{"formula": "Ba2 O6 Sn1 Ti1", "sg": "Fm-3m, No. 225", "xc": "DFT-r2SCAN", "calculated smallest direct gap [eV]": 3.452}
{"formula": "Ag6 Sn1", "sg": "R-3m, No. 166", "xc": "GFN1-xTB (tight binding)", "elastic stiffness c11 [GPa]": 174.4, "elastic stiffness c12 [GPa]": 111.1, "elastic stiffness c13 [GPa]": 88.66, "elastic stiffness c33 [GPa]": 193.1, "elastic stiffness c44 [GPa]": 4.01}
{"formula": "Hf3NbO8", "sg": "Cmmm", "xc": "WC", "D(E) averaged from about 0.4 eV below to about 0.4 eV above EF [states/eV per atom]": 0.405}
{"formula": "Hf2 O6 Pb1 Sr1", "sg": "P4/mmm, No. 123", "case": "P = 6 GPa", "xc": "PBEsol0", "calculated smallest direct gap [eV]": 5.314}
{"formula": "As1 Ga1 P2 Sb2", "sg": "I4mm, No. 107", "xc": "DFT-r2SCAN", "formation energy [eV per atom]": 0.1}
{"formula": "Hg2 Te5 Zn3", "sg": "I-4m2, No. 119", "xc": "DFT-PBEsol", "atomic volume [Å³/atom]": 31}
{"formula": "Ge1 Se4 Sn3", "sg": "R3m, No. 160", "xc": "DFT-PBEsol", "atomic volume [Å³/atom]": 26}
{"formula": "Lu1 Mg3 N3 O3 Y2", "sg": "C2/m, No. 12", "xc": "SevenNet-0 (machine-learned potential)", "formation energy [eV per atom]": -2.1}
{"formula": "Hg1 Se1 Te1 Zn1", "sg": "Pmn21, No. 31", "case": "-1% uniaxial deformation along [100]", "xc": "DFT-r2SCAN", "atomic volume [Å³/atom]": 28}
{"formula": "C2 N4 O4 S3", "sg": "C2/c, No. 15", "case": "(001)-plane biaxial strain: -3%", "xc": "r²SCAN+D3(BJ)", "calculated band gap Eg [eV]": 1.8}
{"formula": "Ag2Cu3", "sg": "R-3m", "xc": "DFT-PBEsol", "remark": "without LO-TO splitting", "highest Γ-point phonon frequency [cm⁻¹]": 251}
{"formula": "Cu1 S1", "sg": "C2/m, No. 12", "expt.": "Cu1 S1 (P63/mmc): volume = 17.01 Å³/atom (diffraction)", "xc": "PET-MAD-S 1.6 (machine-learned potential)", "atomic volume [Å³/atom]": 16}
{"formula": "O6 Sn1 Y2 Zn1", "sg": "C2/m, No. 12", "case": "P = 2.5 GPa", "xc": "PET-OMat-S (machine-learned potential)", "atomic volume [Å³/atom]": 13}
{"formula": "La1 Sn1", "sg": "Pm-3m, No. 221", "xc": "WC", "atomic volume [Å³/atom]": 30}
{"formula": "Cu1 F1 O2", "sg": "C2221, No. 20", "xc": "rev-vdW-DF2", "D(E) averaged from about 0.2 eV below to about 0.2 eV above EF [states/eV per atom]": 0.169}
{"formula": "In5 Nb4 Pt2", "sg": "P2/m, No. 10", "xc": "DFT-PBEsol", "atomic volume [Å³/atom]": 19}